Mg2Au6Sn [C2/m] was studied in r²SCAN, where its volume equals 18.1 Å³ per atom.
Y₆Ru₂Bi [Immm] was studied in r²SCAN, where its resistivity times mean free path along worst axis equals 50.1 ×10⁻¹⁶ Ω m² and its spin polarisation of current equals -8 %.
Within r²SCAN, Zr2Au [C2/m] is found to have a nearest neighbours (Zr–Au) of 2.89 Å.
Within r²SCAN, Mg₂Cr₃TiS₈ [R-3m] is found to have a field gradient Vzz (Mg) of -0.027 ×10²¹ V/m², a field gradient's asymmetry (Mg) of 0.00, a quadrupole coupling size (Mg) of 0.132 MHz, a highest NQR line (Mg) of 0.040 MHz, a field gradient Vzz (Cr) of -0.78 ×10²¹ V/m² and a field gradient's asymmetry (Cr) of 0.47.
Within r²SCAN, GdAl₂₂O₃₄ [P-1] is found to have an elastic constant (C45) of -12.3 GPa, an elastic constant (C46) of 3.4 GPa and an elastic constant (C56) of -13.1 GPa.
ScHfSi₂ [Amm2] was studied in r²SCAN, where its resistivity times mean free path along worst axis equals 30.5 ×10⁻¹⁶ Ω m².
Ni₅Si₂ [C2/c] was studied in r²SCAN, where its electrons per atom (filled shells, Ni 3d) equals 8.9, its band centre from the Fermi level (filled shells, Ni 3d) equals -2.21 eV, its electrons per atom (filled shells, Si 3p) equals 3.1 and its band centre from the Fermi level (filled shells, Si 3p) equals -4.98 eV.
BaLa₃Ru [C2/m] was studied in r²SCAN, where its mean Bader basin volume (Ba) equals 42.0 Å³, its mean Bader basin volume (La) equals 40.2 Å³ and its mean Bader basin volume (Ru) equals 34.1 Å³.
Na₃MnRh₃O₈ [R-3m] was studied in r2SCAN+U, where its nearest neighbours (Mn–O) equals 1.93 Å, its nearest neighbours (Rh–O) equals 2.05 Å and its nearest neighbours (Na–O) equals 2.36 Å.
Within r2SCAN+rVV10, La₆As₃P₂Se [C2/m] is found to have a reflectance (450 nm) of 31 %, a reflectance (550 nm) of 31 %, a reflectance (633 nm) of 33 % and a reflectance (650 nm) of 33 %.
Within HSE, ruthenium diselenide [Pnnm] is found to have a calculated least direct gap of 1.98 eV and a calculated band gap with spin-orbit coupling of 1.37 eV. Experimentally, RuSe2 (Pa-3) has a band gap of 0.76 eV (single crystal, optical absorption).
Within r2SCAN+rVV10, C₁₀H₈CdCl₂I₂N₂ [P2₁/c] is found to have an electron density of states mass of 10 m_e, an effective density of conduction states at 300 K of 7.9e+20 per cm³, a distance to the next conduction band of 0.00 eV, a hole mass of 0.86 m_e, a hole density of states mass of 4.2 m_e and an effective density of valence states at 300 K of 2.1e+20 per cm³.
Zn2(AsO4)(OH) [Pnnm] was studied in r²SCAN, where its nearest neighbours (H–O) equals 0.97 Å, its nearest neighbours (As–O) equals 1.69 Å and its nearest neighbours (Zn–O) equals 2.01 Å.
Within r²SCAN, Ti₂Ni₂Cu₂GaAl [P-4m2] is found to have a quadrupole coupling size (Cu) of 1.18 MHz, a highest NQR line (Cu) of 0.676 MHz, a field gradient Vzz (Ga) of 0.25 ×10²¹ V/m², a field gradient's asymmetry (Ga) of 0.00, a quadrupole coupling size (Ga) of 1.02 MHz and a highest NQR line (Ga) of 0.509 MHz.
Within r²SCAN, BaRhPt2Ga4 [R-3m] is found to have a states at Fermi level with spin-orbit coupling of 0.56 per eV per atom.
Within r²SCAN, CaCuScTe₂Se [Cmcm] is found to have a bulk over shear modulus of 1.82, a longitudinal sound speed of 4.09 km/s, a transverse sound speed of 2.30 km/s, a mean sound speed of 2.56 km/s, a Debye temperature of 262 K and a minimum lattice thermal conductivity of 0.57 W/(m K).
Within r²SCAN, HfNi6Ge4 [P-6m2] is found to have a field gradient Vzz (Hf) of -13.4 ×10²¹ V/m², a field gradient's asymmetry (Hf) of 0.00, a quadrupole coupling size (Hf) of 1094 MHz and a highest NQR line (Hf) of 234 MHz.
ScZrAs₂ [I4₁/amd] was studied in r²SCAN, where its elastic constant (C11) equals 263 GPa, its elastic constant (C12) equals 35.6 GPa, its elastic constant (C13) equals 35.2 GPa, its elastic constant (C33) equals 250 GPa, its elastic constant (C44) equals 47.7 GPa and its elastic constant (C66) equals 49.6 GPa.
Within r²SCAN, SrGa₄S₇ [Pmn2₁] is found to have an energy above hull of 37 meV/atom, a cohesive energy of 3.92 eV/atom and a density of 3.52 g/cm³.
Nb4AlB [P4/mcc] was studied in r²SCAN, where its states at the Fermi level equals 0.55 per eV per atom.
Within r2SCAN+U, Fe₅P₆TeO₂₄ [P1] is found to have an electrons per atom (filled shells, Fe 3d) of 5.8, a band centre from the valence band top (filled shells, Fe 3d) of -5.45 eV, an electrons per atom (filled shells, P 3p) of 1.0, a band centre from the valence band top (filled shells, P 3p) of -6.31 eV, an electrons per atom (filled shells, Te 5s) of 1.4 and a band centre from the valence band top (filled shells, Te 5s) of -9.90 eV.
Within r2SCAN+U, CuCo2O4 [I41/amd] is found to have an electron density of states mass of 3.1 m_e, an effective density of conduction states at 300 K of 1.4e+20 per cm³, a distance to the next conduction band of its spin of 0.43 eV, a distance to the conduction bottom of the other spin of 1.76 eV, a hole mass of 3.5 m_e and a hole density of states mass of 8.3 m_e.
Ba₄Au₂In [Cmmm] was studied in r²SCAN, where its states at the Fermi level per eV per atom of its element (Ba 5d) equals 0.94, its states at the Fermi level per eV per atom of its element (Au 5d) equals 0.050, its states at the Fermi level per eV per atom of its element (In 5s) equals 0.031 and its states at the Fermi level per eV per atom of its element (In 5p) equals 1.09.
Rb₃Ce₃CrSe₈ [R-3m] was studied in r2SCAN+rVV10, where its quadrupole coupling size (Cr) equals 3.43 MHz and its highest NQR line (Cr) equals 1.71 MHz.